When WS2 (P63/mmc) is measured, the highest zone-centre phonon is 438.3 cm⁻¹ (powder, 300 K, infrared reflectance). At the LDA level, rhombohedral tungsten disulfide (remark: without LO-TO splitting) shows a top zone-centre optical mode of 440 cm⁻¹.

According to GGA-PBE, W2Mo (P-3m1) ((0001)-plane biaxial strain: +3%) (remark: without LO-TO splitting) has a top zone-centre optical mode of 200 cm⁻¹.